Simulation summary

Ba2TaNbO7 (space group Amm2)
functional: r²SCAN
computed smallest direct gap: 3.083 eV

Mg3CrO6 (space group R3), on the lattice of Mg3MoO6
functional: B1WC
computed smallest direct gap: 2.254 eV

Mg2SnGeP4 (space group I-4, tetragonal)
functional: QSGW
computed smallest direct gap: 2.458 eV

GaAlSTeSe (space group P1, triclinic)
functional: B3PW91
computed smallest direct gap: 3.172 eV
median energy of the optical transitions: 6.403 eV

Cd2Zn3Se5 (cadmium zinc selenide) (space group I-4m2, tetragonal), ε_biax = +3.6% in the (001) plane, all other strains zero
functional: HSE
computed smallest direct gap: 1.637 eV
hole mass (harmonic mean over directions): 0.280 m_e
energy relative to the unstrained cell: 23.08 meV/atom
mean in-plane stress, positive in tension: 3.753 GPa

Cd2InSbO6 (space group R3, rhombohedral)
functional: HSE
computed smallest direct gap: 2.407 eV
hole mass (harmonic mean over directions): 2.340 m_e

Ca2AuO2I (space group R-3m, rhombohedral)
functional: HSE
computed smallest direct gap: 3.982 eV

NaCu2VS4 (sodium copper vanadium sulfide) (space group P-42m, tetragonal), lattice parameters set to NaCu2VSe4 values
functional: HSE
computed smallest direct gap: 2.199 eV

PbHfO3 (space group P63/mmc)
functional: mBJ
computed smallest direct gap: 4.134 eV
expt.: PbHfO3 (perovskite, Pbam): band gap 3.4 eV (optical measurement)

SrCu2SiS4 (space group P-42c, tetragonal)
functional: GLLB-SC
computed smallest direct gap: 2.504 eV
expt.: SrCu2SiS4 (P31): smallest direct gap 3.4 eV (powder, diffuse reflectance)

RbMgCuTe2 (rubidium magnesium copper telluride) (space group I-4m2, tetragonal), +1% [110] uniaxial strain
functional: DD-RSH-CAM
computed smallest direct gap: 3.112 eV

lithium tetrachlorogallate (space group I-4, tetragonal), under 2 GPa
functional: HSE
computed smallest direct gap: 6.211 eV

delafossite ScCuO2 (space group R-3m), +1.5% biaxial strain in the (0001) plane
functional: GW (G₀W₀@r2SCAN)
computed smallest direct gap: 3.449 eV
expt.: unstrained ScCuO2 (3-layer polytype, R-3m): optical gap 3.88 eV (powder, UV-vis absorption spectra)

YLuAl2O6 (space group P-3m1)
functional: HSE
computed smallest direct gap: 5.696 eV
median energy of the optical transitions: 12.28 eV

3R-gallium monoselenide, +1.5% [11-20] uniaxial strain
functional: rev-vdW-DF2
computed smallest direct gap: 0.518 eV
expt.: unstrained GaSe (R3m): band gap 2.1 eV (Photoluminescence)

PbSnO2 (lead tin oxide) (space group Pmmn, orthorhombic), lattice parameters set to BaSnO2 values
functional: sX-LDA
computed smallest direct gap: 1.234 eV
median energy of the optical transitions: 4.776 eV